{"compound": "K2NaRhH6", "space_group": "P-3m1", "method": "BLYP", "ΔHf [eV/atom]": -0.37}
{"compound": "rock-salt indium phosphide", "method": "DFT-r2SCAN", "remark": "doubtful", "D(E) averaged from about 0.4 eV below to about 0.4 eV above EF [states/eV per atom]": 0.491}
{"compound": "GeO7Sc2Ti", "space_group": "Cm", "method": "DFT-r2SCAN", "Ge–neighbour distance averaged over the 4 closest atoms [Å]": 1.758, "Ti–neighbour distance averaged over the 4 closest atoms [Å]": 1.832}
{"compound": "Al2KRbS4", "space_group": "Pm", "method": "DFT (LDA)", "calculated Eg [eV]": 3.14}
{"compound": "Sc2TiPtN", "space_group": "P4/mmm", "method": "DFT-HSE06", "D(E) averaged from about 0.2 eV below to about 0.2 eV above EF [states/eV per atom]": 0.568}
{"compound": "Sr3SSe2", "space_group": "Immm", "method": "PBEsol+D3(BJ)", "remark": "doubtful", "electron effective mass m* [mₑ]": 0.35}
{"compound": "CaMgO6Sn2", "space_group": "Imm2", "method": "DFT-PBEsol", "volume [Å³/atom]": 12.0}
{"compound": "rock-salt titanium carbide", "space_group": "Fm-3m", "system": "+1.5% uniaxial strain along [110]", "method": "TPSS", "D(E) averaged from about 0.2 eV below to about 0.2 eV above EF [states/eV per atom]": 0.149, "strain energy Es [meV per atom]": 2.486, "longitudinal stress in uniaxial tension (+) or compression (−) [GPa]": 6.302}
{"compound": "KLiSe", "space_group": "P-6m2", "method": "r2SCAN+D3(BJ)", "volume [Å³/atom]": 25.2, "measured": "KLiSe (P4/nmm): volume = 24.62 Å³/atom (diffraction)"}
{"compound": "rock-salt SrTe", "space_group": "Fm-3m", "method": "DFT-r2SCAN", "calculated Eg [eV]": 2.15, "measured": "smallest direct gap = 3.6 eV (optical spectroscopy)"}
{"compound": "GaHf3Ni6Zn2", "space_group": "Immm", "method": "r2SCAN+rVV10", "D(E) averaged from about 0.4 eV below to about 0.4 eV above EF [states/eV per atom]": 0.633}
{"compound": "Si6TaZr2", "space_group": "C222", "method": "DFT-HSE06", "D(E) averaged from about 0.2 eV below to about 0.2 eV above EF [states/eV per atom]": 0.222}
{"compound": "AcTe6Tl3Y2", "space_group": "C2/m", "method": "DFT-PBEsol", "ΔHf [eV/atom]": -1.04}
{"compound": "AgF6GaSn", "space_group": "P312", "method": "DD-RSH-CAM", "calculated Eg [eV]": 6.18}
{"compound": "AlGaPo4Sr", "space_group": "I222", "method": "DFT-r2SCAN", "electron effective mass m* [mₑ]": 0.22}
{"compound": "Cu2In2MgSe5", "space_group": "Cm", "method": "DFT-r2SCAN", "lowest zone-centre optic mode frequency (negative when imaginary) [cm^-1]": 38.74}
{"compound": "N5Ta3VZr", "space_group": "P3m1", "system": "on the lattice of Ta3NbVN5", "method": "DFT-HSE06", "D(E) averaged from about 0.2 eV below to about 0.2 eV above EF [states/eV per atom]": 0.147}
{"compound": "FO2PbSc", "space_group": "P21/m", "method": "DFT-PBEsol", "Voigt–Reuss–Hill shear modulus [GPa]": 24.09, "Young's modulus (Voigt–Reuss–Hill average) [GPa]": 61.36, "VRH Poisson's ratio": 0.274, "longitudinal sound speed in the polycrystalline material [km s⁻¹]": 3.440, "transverse acoustic velocity vT in polycrystalline form [km s⁻¹]": 1.921}
{"compound": "CuPd2", "space_group": "I4/mmm", "method": "DFT-r2SCAN", "theoretical density [g/cm^3]": 11.03, "nearest-neighbor distance averaged over all atoms [Å]": 2.622, "a-axis lattice constant [Å]": 2.734, "length of lattice vector c [Å]": 11.13, "mean bond length between the Cu site and its 12 nearest neighbours [Å]": 2.659}
{"compound": "AlGa2MgSr", "space_group": "I-4m2", "method": "PET-OMAD-S (machine-learned potential)", "Voigt–Reuss–Hill shear modulus [GPa]": 34.93, "Young's modulus (Voigt–Reuss–Hill average) [GPa]": 84.42, "elastic stiffness coefficient c11 [GPa]": 84.37, "elastic stiffness coefficient c12 [GPa]": 28.64, "elastic stiffness coefficient c13 [GPa]": 27.80, "elastic stiffness coefficient c33 [GPa]": 98.00}
{"compound": "HfMoC2", "space_group": "R3m", "method": "DFT-HSE06", "calculated Eg [eV]": 0.00}
{"compound": "h-BN", "space_group": "P63/mmc", "method": "DFT (LDA)", "lowest zone-centre optic mode frequency (negative when imaginary) [cm^-1]": 52.95}
{"compound": "HfScZn2", "space_group": "Fm-3m", "system": "on the lattice of HfTiZn2", "method": "DFT-HSE06", "lowest zone-centre optic mode frequency (negative when imaginary) [cm^-1]": 167.9}
{"compound": "AsFrNa2S4", "space_group": "I-42m", "method": "DFT-HSE06", "calculated Eg [eV]": 3.26}